{"formula": "Zn4CuSi", "sg": "P4/mmm, No. 123", "xc": "AM05", "ΔHf [eV atom⁻¹]": 0.1}
{"formula": "Sn2Zn2SeTe3", "sg": "R3m", "xc": "rVV10", "ΔHf [eV atom⁻¹]": -0.3}
{"formula": "AsSCl", "sg": "P6_3mc, No. 186", "xc": "PET-MAD-S 1.6+D3(BJ) (machine-learned potential)", "ΔHf [eV atom⁻¹]": -0.5}
{"formula": "Ti2C", "sg": "R-3m", "xc": "PET-OMAD-S (machine-learned potential)", "ΔHf [eV atom⁻¹]": -0.7}
{"formula": "BiSb3Se2Te4", "sg": "Pm, No. 6", "xc": "PBEsol+D3(BJ)", "ΔHf [eV atom⁻¹]": -0.2}
{"formula": "ZrSn3S6Se2", "sg": "C2/m", "xc": "rev-vdW-DF2", "ΔHf [eV atom⁻¹]": -0.7}
{"formula": "Ca2Mn2Rh2AsP3", "sg": "C2, No. 5", "xc": "r²SCAN", "ΔHf [eV atom⁻¹]": -0.8}
{"formula": "KBaAs", "sg": "P6_3/mmc, No. 194", "xc": "HSE06", "ΔHf [eV atom⁻¹]": -0.9}
{"formula": "Ca2CdSnN", "sg": "P4/mmm", "xc": "TM", "ΔHf [eV atom⁻¹]": -0.5}
{"formula": "CuTlSe2", "sg": "I-42d, No. 122", "measured": "formation enthalpy = -97.91 kJ/mol (298 K, EMF)", "xc": "HSE06", "remark": "doubtful: it includes the strain energy of another functional's geometry", "ΔHf [eV atom⁻¹]": -0.3}
{"formula": "AuCu3", "sg": "P6_3/mmc, No. 194", "measured": "AuCu3 (Pm-3m): formation enthalpy = -29 kJ/mol (320 K)", "xc": "HSE06", "ΔHf [eV atom⁻¹]": -0.1}
{"formula": "Ti3GaC2 MAX phase", "xc": "LDA", "remark": "doubtful: it includes the strain energy of another functional's geometry", "ΔHf [eV atom⁻¹]": -0.9}